Calculated properties

formula; space group; system; expt.; theory; remark; result
SrBi₂O₆; P-31m; +4.5% isotropic strain within the (10-10) plane; unstrained SrBi2O6 (P-31m): volume = 15.77 Å³/atom (diffraction); SCAN+rVV10; -; atomic volume 16.8 Å³ per atom
Li₂TaNb₅O₁₆; P1; -; -; DFT-PBEsol; without LO-TO splitting; highest optical phonon frequency at Γ 880 cm-1
CuAg3; Pm-3m; on the lattice of PdAg3; -; DFT-PBEsol; -; "D(E) averaged from about 0.2 eV below to about 0.2 eV above EF 0.273 states/eV per atom; unscreened plasma energy averaged over polarisation directions 8.337 eV; bulk resistivity × MFP, directional mean 8.845 10⁻¹⁶ Ω m²"
Ta₃Ti₂CN₄; P-6m2; -; -; SCAN; -; magnetic moment per atom 0.13 Bohr magnetons per atom
Ti₃RuCN₃; P4mm; -; -; optB88-vdW; -; D(E) averaged from about 0.2 eV below to about 0.2 eV above EF 0.460 states/eV per atom
PtAu₂; P-3m1; -; -; LDA (VWN)+SOC; -; "D(E) averaged from about 0.2 eV below to about 0.2 eV above EF 0.446 states/eV per atom; mean Fermi velocity ⟨vF⟩ 7.250 10⁵ m/s"
ZrTi₂CuIn₂; I4/mmm; -; -; MACE-MPA-0 (machine-learned potential); -; atomic volume 18.5 Å³ per atom
ZnHg₅Se₄Te₂; P3m1; -; -; optPBE-vdW; -; atomic volume 32.1 Å³ per atom
ZrAgGa₂; P4/mmm; under 4.5 GPa pressure; -; PET-OMAD-S (machine-learned potential); -; atomic volume 16.4 Å³ per atom
Ti₄Ni₃PtGe₄; P-43m; -; -; PET-OMAD-S (machine-learned potential); -; "polycrystalline shear wave velocity 3.175 km/s; θD from the mean sound velocity 424.0 K"
GaAl₃InBAs₆; Cm; -; -; GW (G₀W₀@HSE06); -; calculated bandgap energy 1.23 eV
HfZrAg₂; P4mm; -; -; DFT-HSE06; without LO-TO splitting; highest optical phonon frequency at Γ 199 cm-1
CsNO₂; Imm2; -; -; DFT-PBEsol; without LO-TO splitting; highest optical phonon frequency at Γ 1318 cm-1
ε-TiO; -; -; -; TASK; -; D(E) averaged from about 0.2 eV below to about 0.2 eV above EF 0.095 states/eV per atom
LaGaAl; Amm2; -; -; PET-OMat-S (machine-learned potential); -; "polycrystalline shear modulus in the Voigt-Reuss-Hill approximation 48.17 GPa; isotropic Young's modulus in the Voigt–Reuss–Hill (VRH) scheme 115.1 GPa; maximum phonon frequency at Γ (simulation cell) 317.6 cm-1; Poisson's ratio (Hill) 0.195; polycrystalline longitudinal sound velocity 4.903 km/s; polycrystalline shear wave velocity 3.017 km/s"
2H-WSe₂; P6₃/mmc; (0001) biaxial strain, ε∥ = +2.25%, ε⊥ = 0; -; r2SCAN+D3(BJ); -; lowest Γ-point phonon frequency excluding acoustic modes (imaginary reported as negative) 20.25 cm-1
In₂Al₃Sb₅; Imm2; -; -; PET-MAD-S 1.6 (machine-learned potential); without LO-TO splitting; highest optical phonon frequency at Γ 309 cm-1
Ru₃Ni₃Ge₂Si; P-62m; -; -; DFT-PBEsol; doubtful; "ρab (phonon-limited, 300 K) 84.55 uOhm cm; phonon contribution to the c-axis resistivity at 300 K 72.28 uOhm cm; λe-ph 0.235; mean free path of electrons at 300 K 3.776 nm"
Ti4AuAsO2; P-6m2; -; -; OFR2; -; D(E) averaged from about 0.2 eV below to about 0.2 eV above EF 0.460 states/eV per atom
CrPd₂Ni₃P₃; Amm2; -; -; rMS-RPBEl; -; magnetic moment per atom 0.20 Bohr magnetons per atom
V2MoIr; Fm-3m; -; -; DFT-PBEsol; -; atomic volume 13.6 Å³ per atom
ZrMo₂O₈; Pmn2₁; -; -; r2SCAN+D3(BJ)-ATM; -; calculated direct band gap 3.771 eV
Ti₂NbSn; Ama2; -; -; MACE-MPA-0 (machine-learned potential); -; bulk elastic modulus 121 GPa
BiSbS2Te; Cm; -; -; DFT (LDA); -; bulk elastic modulus 46 GPa
W₂GeSi₃; P4/mmm; -; -; DFT-PBEsol; without LO-TO splitting; highest optical phonon frequency at Γ 431 cm-1
ZnO2; Pa-3; -0.5% biaxial strain in the (110) plane; -; QSGW; -; calculated direct band gap 6.506 eV
Sn₂Ge₂PAs₃; C2; -; -; DFT-r2SCAN; without LO-TO splitting; highest optical phonon frequency at Γ 338 cm-1
Cu₂ZnSiS₂Se₂; Fmm2; -; -; PET-MAD-S 1.6 (machine-learned potential); -; "polycrystalline shear modulus in the Voigt-Reuss-Hill approximation 31.63 GPa; isotropic Young's modulus in the Voigt–Reuss–Hill (VRH) scheme 83.05 GPa; Poisson's ratio (Hill) 0.313; polycrystalline longitudinal sound velocity 4.959 km/s; polycrystalline shear wave velocity 2.589 km/s; θD from the mean sound velocity 320.6 K"
Ga₅PSb₄; R3m; -; -; DFT-HSE06; -; atomic volume 27.2 Å³ per atom
W₂TiMoS₈; P3m1; -; -; rVV10; without LO-TO splitting; highest optical phonon frequency at Γ 434 cm-1
TiW₂C₂; Immm; fixed TiV₂C₂ cell; -; DFT-HSE06; -; calculated bandgap energy 0.00 eV
In2SnGeTe6; P31m; -; -; DFT (LDA); -; atomic volume 31.6 Å³ per atom